Computed values

We ran HSE06 on Cs2SeF4Cl2(101) in I4/m (5.8 Å thick) and found that its CBM depth below vacuum is 2.64 eV.
We ran r2SCAN on ordered In0.4Al0.6Sb(100) in I-4m2 (6.7 Å thick) and found that its CBM depth below vacuum is 4.70 eV.
We ran HSE06@PBE on a 2D sheet of epsilon-InSe (number of layers: 3) and found that its CBM depth below vacuum is 4.42 eV. In experiments on InSe (layered, R3m), the electron affinity is 4.45 eV (few layers).
When CsBH4(001) in F-43m (7.2 Å thick) is calculated with r2SCAN, the CBM depth below vacuum is 0.53 eV.
When a sheet of GaAlSe3 in C2/m (1 layer) is calculated with rev-vdW-DF2, the CBM depth below vacuum is 4.57 eV.
When K2NiF4-type Ca2SiO4(001) in I4/mmm (5.8 Å thick) is calculated with LDA, the CBM depth below vacuum is 1.27 eV.
We ran r2SCAN on ZnGdAsO(100) in P4/nmm (7.9 Å thick) and found that its CBM depth below vacuum is 2.54 eV.
When CaSe2O5(001) in C2/c (5.4 Å thick) is calculated with r2SCAN, the CBM depth below vacuum is 2.51 eV.